Computed values

DFT-PBE gives WMoO6 (P21) a calculated band gap of 1.35 eV.
DFT-PBEsol predicts that monoclinic Zn2GeSiN4 (P21) (-3% isotropic strain within the (001) plane) has a volume of 10.4 Å³ per atom.
rigid-ion Morse (force field) gives monoclinic ZnSiO3 (C2/m) (+1% [010] uniaxial strain) (remark: doubtful: it relaxed to a cell whose proportions differ from the given one's by over 8%; without LO-TO splitting) a highest zone-center phonon frequency of 960 cm⁻¹.
DFT-PBE gives tetragonal TiTaNbC3 (I4mm) a volume of 10.9 Å³ per atom.
DFT-r2SCAN predicts that zinc blende BeO (+0.8% isotropic strain within the (111) plane) has a calculated smallest direct gap of 8.292 eV. Experimentally, unstrained BeO (P63mc) has a band gap of 10.6 eV.
DFT-PBE gives cubic NiO (at a pressure of 15 GPa) (remark: doubtful) a density of states within about 0.2 eV of the Fermi level of 0.893 states/eV per atom and a mean Fermi velocity of 4.244 10⁵ m/s.
PBE+D4 predicts that Ga2Al2PAs3 (Cm) (-1% uniaxial strain along [100]) has a volume of 22.1 Å³ per atom.
PBE+D3(BJ) predicts that orthorhombic Se (Pmma) (-1.5% isotropic strain within the (001) plane) has a volume of 22.4 Å³ per atom. In experiments on unstrained Se (P21/c), the volume is 30.13 Å³/atom (diffraction).
DFT-r2SCAN gives cubic Rb4SnS4 (P-43m) (keeping the Cs4SnS4 lattice) a calculated band gap of 2.35 eV.
DFT-PBE predicts that orthorhombic Al4PSb3 (Pmm2) has a volume of 27.6 Å³ per atom.
PBEsol+D3(BJ) predicts that wurtzite BN (+2% isotropic strain within the (11-20) plane) has a volume of 6.0 Å³ per atom. As measured, unstrained BN (F-43m) has a volume of 5.91 Å³/atom (diffraction).
MACE-MPA-0 (machine-learned potential) gives trigonal In3PAsSb (P3m1) a formation energy of -0.17 eV per atom.
PET-OMat-S (machine-learned potential) predicts that 4H-ZnS (starting from P63mc structure 2) has a volume of 20.2 Å³ per atom. As measured, it has a volume of 19.81 Å³/atom (4-layer polytype, diffraction).
DFT-PBEsol predicts that 2H-Si has a hole mass (harmonic mean over directions) of 0.263 m_e. When Si (Fd-3m) is measured, the hole mass is 0.49 m_e (300 K).
DFT-PBEsol predicts that Si3Ge5 (Pm) has a shortest distance from Si to its first shell of neighbours of 2.356 Å and a longest distance from Si to its first shell of neighbours of 2.429 Å.
LAK gives PbFCl-type LaOCl a mean electron effective mass of 0.78 electron masses.
rev-vdW-DF2 predicts that trigonal GeBi2Sb2Te7 (P-3m1) (-1.5% [11-20] uniaxial strain) has a volume of 32.2 Å³ per atom.
MACE-MPA-0 (machine-learned potential) predicts that orthorhombic BaSrRu2O6 (Amm2) has a volume of 13.2 Å³ per atom.
DFT (LDA) predicts that moschelite (HgI) (I4/mmm) (remark: without LO-TO splitting) has a highest zone-center phonon frequency of 184 cm⁻¹. Experiment gives it a highest zone-centre phonon of 194 cm⁻¹ (Raman and infrared spectroscopy).
SevenNet-l3i5 (machine-learned potential) predicts that trigonal Cd2SeTe (P3m1) has a volume of 33.2 Å³ per atom.
rev-vdW-DF2 predicts that CoPt2NiSi4 (Pm) (-1% biaxial strain in the (010) plane) (remark: doubtful: the average over energy may be far from the value at the Fermi level itself, and can even change the other way) has a density of states within about 0.2 eV of the Fermi level of 0.302 states/eV per atom.
DFT (LDA) predicts that NbTaS4 (R3m) (at 1.5 GPa) has a density of states within about 0.2 eV of the Fermi level of 0.798 states/eV per atom.
PET-OMat-S (machine-learned potential) predicts that cubic PrTl3 (Pm-3m) (remark: not the ground state) has a bulk modulus of 43 GPa.
DFT-PBEsol predicts that rhombohedral CoNiGe4 (R-3m) (+1% [0001] uniaxial strain) has a volume of 14.8 Å³ per atom.
PBE+D3(BJ) predicts that α-MgCl2 (R-3m) (remark: without LO-TO splitting) has a highest zone-center phonon frequency of 348 cm⁻¹.
DFT-PBEsol predicts that InGaO3 (R32) (+3% biaxial strain in the (10-10) plane) has a lattice constant c of 14.33 Å, a density of 6.658 g/cm³, a mean distance to the nearest neighbour of 2.031 Å, a shortest distance from O to its first shell of neighbours of 1.970 Å, a longest distance from O to its first shell of neighbours of 2.130 Å and a strain normal to the (10-10) plane of -2.501 %.
DFT-r2SCAN predicts that monoclinic Sc2GaAlO6 (Cm) has a volume of 11.0 Å³ per atom.
LAK gives Hf5MoC4 (P-3m1) (at 6 GPa) a calculated band gap of 0.00 eV.
PW91 predicts that trigonal Nb2CN (P3m1) has a density of states within about 0.2 eV of the Fermi level of 0.701 states/eV per atom and a mean Fermi velocity of 3.662 10⁵ m/s.
PBE+U predicts that Li2CuW2O8 (P-1) (+3% uniaxial strain along [100]) has a largest spin moment on one atom of 0.754 μB. When Li2CuW2O8 (P-1) is measured, the ordered moment is 0.65 μB (for Cu, at 1.5 K, by neutron diffraction, on a polycrystal).
DFT (LDA) gives monoclinic Ta3CN2 (Cm) (remark: doubtful: it includes the strain energy of another functional's geometry) a formation energy of -1.31 eV per atom.
LDA+SOC gives tetragonal WSi2 a density of states within about 0.2 eV of the Fermi level of 0.088 states/eV per atom.